First-principles data

The Co_Mn defect in CrMn₂Si (chromium manganese silicide) (Fm-3m) (1 in 16) was studied in HSE12s, where its electronic density of states near the Fermi level (within about 0.4 eV) equals 0.396 states/eV per atom. Within HISS, the (100) surface of Fe5Ir (Cmmm) (4.0 Å film) (remark: doubtful) is found to have an electron work function of 4.6 eV. Within HISS, intermetallic Mg₃RuPd₂In₃ (P-62m) is found to have an electronic density of states near the Fermi level (within about 0.4 eV) of 0.274 states/eV per atom. ordered Al₂Sn₀.₅Si₀.₅Te (I-4) was studied in WC, where its formation energy per atom equals -0.1 eV atom⁻¹. Within HSE12, the (11-20) face of Ti₄SnBiN₂ (titanium tin bismuth nitride) (P-6m2) (4.8 Å film) (remark: doubtful: the k-mesh, or the interpolation on it, may be too coarse) is found to have an electron work function of 3.8 eV. Yb₅Si₃ (ytterbium silicide) (P6₃/mcm) was studied in PET-OMat-S (machine-learned potential), where its single-crystal elastic constant C44 equals 50.46 GPa, its Poisson's ratio (Hill) equals 0.204, its longitudinal wave speed cL in a polycrystal equals 4.293 km s⁻¹, its transverse acoustic velocity vT in polycrystalline form equals 2.618 km s⁻¹ and its θD from elastic constants equals 302.4 K. The Lu_Sc defect in intermetallic BaScAu (P4/nmm) (1 in 8) was studied in r2SCAN+SOC, where its electronic density of states near the Fermi level (within about 0.4 eV) equals 1.179 states/eV per atom. Within PBEsol, the (010) face of ordered Ga₀.₂Al₀.₈P₀.₈As₀.₂ (Cm) (3.9 Å film) is found to have a γ_surf of 0.8 J/m². Within r2SCAN, the Zn_Ga defect (site 1 of 5) in Ga₅AlN₅As (P3m1) (1 in 20) (remark: doubtful) is found to have a substitutional energy of 0.1 eV. The (001) surface of Zr2NiCu (P21/m) (5.9 Å film) was studied in vdW-DF3-opt1, where its electronic density of states near the Fermi level (within about 0.2 eV) equals 1.159 states/eV per atom. Experiment gives GeO2 (Pbcn) a bulk modulus of 256 GPa (powder, diamond-anvil X-ray diffraction). Within SevenNet-l3i5 (machine-learned potential), alpha-PbO2-type GeO₂ is found to have a K0 of 217 GPa. Within SevenNet-0+D3(BJ) (machine-learned potential), YBi₂Cu₃O₆ (yttrium bismuth copper oxide) (C2/m) is found to have a formation energy per atom of -1.4 eV atom⁻¹. I substituting for Te (site 1 of 7) in Bi3Sb3S2Te7 (P1) (1 in 14) was studied in HSE06+D3(BJ), where its calculated largest spacing between adjacent energy levels near the Fermi level equals 0.739 eV and its calculated electronic gap between occupied and empty levels equals 0.000 eV. The (101) face of intermetallic YPdBi₂ (P4/nmm) (8.2 Å film) was studied in PBEsol, where its γ_surf equals 0.8 J/m². Within r2SCAN+rVV10, SiSb4Te7 (P-3m1) is found to have a lattice parameter a of 4.252 Å and a unit-cell parameter c of 23.81 Å. ordered In₀.₆₂₅Ga₀.₃₇₅Te (I4/mmm) was studied in r2SCAN+D3(BJ), where its electronic density of states near the Fermi level (within about 0.4 eV) equals 0.391 states/eV per atom.